DFT results

Formula & Space group & expt. & Method & Remark & Result \\
\hline
hcp Tc & P63/mmc & - & r²SCAN+D3 & - & elastic stiffness constant C$_{33}$ 592 GPa; elastic stiffness constant C$_{44}$ 120 GPa; elastic stiffness constant C$_{66}$ 130 GPa \\
CoS$_2$ (cobalt sulfide) & No. 205 & net moment = 0.31 μB/atom (from the magnetisation, on a single crystal) & revTPSS & - & net magnetic moment μ 0.33 Bohr magnetons per atom \\
Cs$_2$AgF$_4$ (cesium silver fluoride) & No. 64 & Cs2AgF4 (phase not stated): optical gap = 2.2 eV (optical absorption) & DFT-PBE & - & calculated band gap E$_g$ 0.38 eV \\
ThSi & Pnma & a = 7.88, b = 4.15, c = 5.89 Å (diffraction, on the paper's own axes) & DFT-PBEsol & - & lattice parameter a 7.902 Å; lattice parameter b 4.077 Å; c-axis lattice parameter 5.840 Å \\
BiSbTeSe$_2$ & No. 160 & - & DFT (LDA) & of the electrons alone, at long wavelengths & refraction index 6.08; birefringence δ 0.936 \\
B1 BaO & - & smallest direct gap = 3.98 eV (NaCl type, single crystal, 2 K, direct gap at X point) & DFT-PBEsol & - & calculated E$_g$^dir 1.84 eV \\
1T-ZrS$_2$ & No. 164 & electronic permittivity = 9.23 (in the basal plane, infrared reflectivity) & B3LYP & it relaxed far from the starting structure & high-frequency dielectric constant ε$_∞$ 4.53 \\
diamond (C) & - & C44 = 577.4 GPa (diamond, single crystal, Brillouin scattering) & vdW-DF3-opt2 & - & elastic stiffness constant C$_{33}$ 1059 GPa; elastic stiffness constant C$_{44}$ 565 GPa; elastic stiffness constant C$_{66}$ 565 GPa \\